{"compound": "Ir3Ni5Ge2Si6", "space_group": "Pm", "method": "GGA-PBEsol", "DOS near EF (about ±0.4 eV) [states/eV per atom]": 0.302}
{"compound": "MnTe", "space_group": "P63/mmc", "system": "uniaxially strained by -1% along [11-20]", "method": "HSEsol", "remark": "not the ground state", "calculated band gap [eV]": 0.0, "measured": "MnTe (P63/mmc): band gap = 1.3 eV (roughly, an indirect gap, at liquid-helium temperature, on a bulk sample)"}
{"compound": "ordered LiCl0.75Br0.25", "space_group": "Cmmm", "system": "uniaxially strained by -1% along [100]", "method": "GGA-PBE", "average volume per atom [Å3/atom]": 18}
{"compound": "α-WSnO4", "system": "biaxial ε∥ = -2.4%, (010) plane", "method": "r²SCAN", "average volume per atom [Å3/atom]": 13, "measured": "unstrained WSnO4 (Pnna): volume = 13.65 Å³/atom (diffraction)"}
{"compound": "ordered In0.8Ga0.2As0.4Sb0.6", "space_group": "R3m", "method": "PET-OMAD-S (machine-learned potential)", "average volume per atom [Å3/atom]": 31}
{"compound": "Fe4N", "space_group": "Pm-3m", "method": "GGA-PBEsol", "formation energy from the elements [eV atom⁻¹]": -0.1, "measured": "formation enthalpy = -11.1 kJ/mol (γ', 298 K)"}
{"compound": "CoFe3", "space_group": "C2/m", "method": "MACE-MPA-0 (machine-learned potential)", "highest Γ-point phonon frequency of the simulation cell [cm-1]": 228.0}
{"compound": "CoMo", "space_group": "Pm-3m", "method": "PW91", "DOS near EF (about ±0.2 eV) [states/eV per atom]": 1.481, "average vF [10⁵ m/s]": 3.341, "spin polarisation in the vicinity of the Fermi level [%]": -19.34, "largest on-site spin moment [Bohr magnetons]": 1.494}
{"compound": "ordered Sn0.5Ge0.5S0.5Se0.5", "space_group": "Pmc21", "system": "uniaxially strained by +1% along [001]", "method": "LDA", "strain-induced change in total energy [meV/atom]": 0.486, "axial stress under uniaxial loading (tensile positive) [GPa]": 0.674}
{"compound": "Mg2Pb", "space_group": "Fm-3m", "system": "at 4 GPa", "method": "WC", "calculated band gap [eV]": 0.0}
{"compound": "GdNd2Co3Al", "space_group": "Cmcm", "method": "PBE+U", "formation energy from the elements [eV atom⁻¹]": -0.2}
{"compound": "ordered In0.5Ga0.5P0.75As0.25", "space_group": "Pm", "system": "lattice parameters set to In2Al2P3As values", "method": "GGA-PBE", "calculated band gap [eV]": 0.3}
{"compound": "CdMn3Te4", "space_group": "R3m", "method": "GGA-PBE", "largest on-site spin moment [Bohr magnetons]": 4.365}
{"compound": "GaAl2P3", "space_group": "I-4m2", "method": "GGA-PBEsol", "K0 [GPa]": 86}
{"compound": "SnSi2", "space_group": "P3m1", "method": "GFN1-xTB (tight binding)", "K0 [GPa]": 67}
{"compound": "HgSiNP", "space_group": "P3m1", "method": "GGA-PBE", "VRH shear modulus G [GPa]": 42.44, "Hill-averaged Young's modulus [GPa]": 109.6, "C11 [GPa]": 139.7, "C12 [GPa]": 51.32, "C13 [GPa]": 49.26, "C33 [GPa]": 219.7}
{"compound": "CuAlCl4", "space_group": "P-42c", "method": "PET-OMat-S (machine-learned potential)", "average volume per atom [Å3/atom]": 26, "measured": "CuAlCl4 (Pna21): volume = 25.06 Å³/atom (293 K, diffraction)"}
{"compound": "A15 Mo3Ga", "method": "GGA-PBE", "DOS near EF (about ±0.2 eV) [states/eV per atom]": 0.451}
{"compound": "normal spinel ZnFe2O4", "system": "nonmagnetic calculation", "method": "r²SCAN", "remark": "doubtful", "DOS near EF (about ±0.4 eV) [states/eV per atom]": 1.136}
{"compound": "2H-GaSb", "system": "uniaxially strained by -0.5% along [11-20]", "method": "SevenNet-0 (machine-learned potential)", "average volume per atom [Å3/atom]": 30}
{"compound": "PdNi3GeSi3", "space_group": "Pm", "method": "PET-OMat-S (machine-learned potential)", "formation energy from the elements [eV atom⁻¹]": -0.4}
{"compound": "ordered MoS1.5Te0.5", "system": "sheet, in-plane εxx = εyy = -1.5%", "method": "SevenNet-0 (machine-learned potential)", "strain-induced change in total energy [meV/atom]": 6.135, "average in-plane stress σ2D (+ tensile, − compressive) [N/m]": -2.218}
{"compound": "ordered InGa0.5Al0.5Se3", "space_group": "P-6m2", "method": "LDA", "formation energy from the elements [eV atom⁻¹]": -0.5}
{"compound": "InGaNAs", "space_group": "P3m1", "method": "PET-OMAD-S (machine-learned potential)", "formation energy from the elements [eV atom⁻¹]": 0.2}
{"compound": "LuPtBi", "space_group": "F-43m", "system": "lattice parameters set to LaPtBi values", "method": "GGA-PBE", "calculated band gap [eV]": 0.0}
{"compound": "VMoCo2Si2", "space_group": "Pmn21", "system": "+1.5% biaxial strain in the (001) plane, other dimensions held", "method": "GGA-PBEsol", "DOS near EF (about ±0.4 eV) [states/eV per atom]": 0.774, "⟨σ∥⟩ (tension positive) [GPa]": 7.815}
{"compound": "LaIrSi3", "space_group": "I4mm", "method": "GGA-PBEsol", "average volume per atom [Å3/atom]": 18, "measured": "volume = 18.04 Å³/atom (diffraction)"}
{"compound": "FeMoPBi", "space_group": "P3m1", "system": "+1.12% shear strain between [0001] and [1-100]", "method": "LDA", "remark": "doubtful", "strain-induced change in total energy [meV/atom]": 0.607, "σ_shear [GPa]": 1.090}
{"compound": "cubic LaAlO3", "space_group": "Pm-3m", "system": "biaxial ε∥ = +2%, (111) plane", "method": "PBE+D4", "remark": "doubtful", "directional harmonic mean hole mass ⟨1/mh*⟩⁻¹ [mₑ]": 0.932}
{"compound": "SnZnO2", "space_group": "P4mm", "method": "PBE+D3(BJ)", "average volume per atom [Å3/atom]": 17}
{"compound": "CdVF5", "space_group": "Cmcm", "method": "r²SCAN", "net magnetization [μB/atom]": 0.3}
{"compound": "Zr3GeO8", "space_group": "Immm", "system": "uniaxially strained by +1% along [010]", "method": "GGA-PBE", "calculated band gap [eV]": 2.1}